| Formula | Space group | System | expt. | Functional | Remark | Result |
|---|---|---|---|---|---|---|
| FePtPdNi | Pmmm | (010) biaxial strain, ε = -1.2% | - | WC | - | net magnetization 1.17 Bohr magnetons per atom |
| ordered Cd0.25Zn0.75Te | P3m1 | (0001) biaxial strain, ε = -2.4% | - | PBEsol | - | out-of-plane strain ε⊥ for the (0001) orientation 1.476 % |
| Fe2SbCl | - | nanosheet | - | PBE | doubtful | work function φ 4.95 eV |
| Sr2HfNbO6 | P4/mmm | - | - | r2SCAN | - | V/N 13.6 Å^3/atom |
| Al2SbAs | P-4m2 | - | - | RPBE | - | calculated min. direct gap 0.751 eV |
| W3MoSi8 | P2/m | - | - | PBEsol | - | bulk modulus 229 GPa |
| ordered GaSb0.25As0.75 | P-43m | - | - | CHGNet 0.3.0 (machine-learned potential) | - | C11 36.55 GPa; C12 30.92 GPa; C44 -1.08 GPa |
| L12 La3In | Pm-3m | (110)-plane biaxial strain: +2%, cell clamped out of plane | - | PBE | without LO-TO splitting | ω_max(Γ) 99 1/cm |
| Na2Li2OSe | R3m | - | - | PBEsol | - | electron effective mass 0.31 m_e |
| LiHTaNbO6 | R3 | - | - | PBEsol | - | crystallographic density Dx 6.549 g/cm3; mean nearest-neighbor separation 1.755 angstrom; a 4.850 angstrom; c lattice constant 14.11 angstrom; mean bond length between the H site and its 6 nearest neighbours 2.166 angstrom |
| LiNbS2 | P-6m2 | (0001) biaxial strain, ε = -1% | unstrained LiNbS2 (P63/mmc): volume 15.49 Å³/atom (diffraction) | SevenNet-0 (machine-learned potential) | - | V/N 15.8 Å^3/atom |
| CaCdS2O8 | Amm2 | ε_[100] = +1.2%, uniaxial | - | LDA | - | electron effective mass 0.53 m_e |
| BaAg2O2 | P-3m1 | - | - | SevenNet-l3i5 (machine-learned potential) | - | E_f -0.93 eV atom⁻¹ |
| LaFe3Si2 | P6/mmm | - | - | SevenNet-l3i5 (machine-learned potential) | - | polycrystalline shear modulus in the Voigt-Reuss-Hill approximation 45.08 GPa; polycrystalline Young's modulus (Hill) 121.8 GPa; C11 204.6 GPa; C12 124.7 GPa; C13 109.4 GPa; C33 152.5 GPa |
| NbPtS4 | P2/m | - | - | PBE+D3(BJ) | - | V/N 18.8 Å^3/atom |
| Nd3FeO6 | Cmc2_1 | - | - | PBE+U | - | E_f -3.29 eV atom⁻¹ |
| RuNiAl2 | P4/mmm | -0.8% uniaxial strain along [001] | - | PBE | without LO-TO splitting | ω_max(Γ) 383 1/cm |
| CaZrPd4As2 | R-3m | pressurized to 2 GPa | - | PBEsol | - | V/N 17.0 Å^3/atom |
| Hg2TiO4 | I4/mmm | - | - | PW91 | - | density of states N(E) averaged over approximately EF ± 0.2 eV 0.049 states/eV per atom |
| CoFeN2 | P-4m2 | - | - | PBE | without LO-TO splitting | ω_max(Γ) 655 1/cm |
| Sc4InYN6 | Cm | - | - | PBEsol | - | electron effective mass 0.29 m_e |
| Ti3Ta3Al2C4 | P3m1 | (10-10) biaxial strain, ε = -0.5% | - | PBEsol | - | density of states N(E) averaged over approximately EF ± 0.4 eV 0.302 states/eV per atom; energy difference ΔE with respect to the unstrained lattice 0.790 meV per atom; mean in-plane stress (negative in compression) -2.201 GPa |
| ordered TaAs0.5P0.5 | Imm2 | - | - | PBE | - | longest center-to-vertex distance in the P coordination polyhedron 2.566 angstrom |
| TaV3Si3Ge | Pm | - | - | PET-MAD-S 1.6 (machine-learned potential) | doubtful: it relaxed to a cell whose proportions differ from the given one's by over 8% | V/N 13.9 Å^3/atom |